Computed values

ScNi2InN (space group P4/mmm) by PET-OMat-S (machine-learned potential) => V/N 13.8 Å³/atom
4H hexagonal silver, -2% uniaxial strain along [11-20] by OFR2 => V/N 16.7 Å³/atom [measured: unstrained Ag (P63/mmc): volume 18.04 Å³/atom (diffraction)]
orthorhombic NbAlRu (space group #51) by GGA-PBEsol => V/N 15.3 Å³/atom
PbSnSeTe (space group P4mm) by GGA-PBEsol => V/N 30.0 Å³/atom
monoclinic PtNb2Te6 (space group #12) by DFT-LDA => V/N 25.1 Å³/atom
orthorhombic Au5Co (space group #65) by SevenNet-0 (machine-learned potential) => V/N 17.2 Å³/atom
rhombohedral Ta2Mo5 (space group #166) by PET-OMat-S (machine-learned potential) => V/N 16.4 Å³/atom
CsCl-type RhFe by DFT-LDA => V/N 12.6 Å³/atom [measured: volume 13.41 Å³/atom (diffraction)]
monoclinic C4H12Al2B12Cl12 (space group #14), at 3 GPa by r2SCAN+D4 => V/N 12.9 Å³/atom [measured: C4H12Al2B12Cl12 (P21/c) at ambient pressure: volume 15.47 Å³/atom (100 K, diffraction)]
trigonal Ag3LaAs2 (space group #164) by r2SCAN+D3(BJ) => V/N 20.6 Å³/atom
monoclinic Ba2BiTaO6 by r²SCAN => V/N 15.8 Å³/atom
C15 HfW2 (space group #227) by r2SCAN-L => V/N 18.3 Å³/atom [measured: volume 18.28 Å³/atom (diffraction)]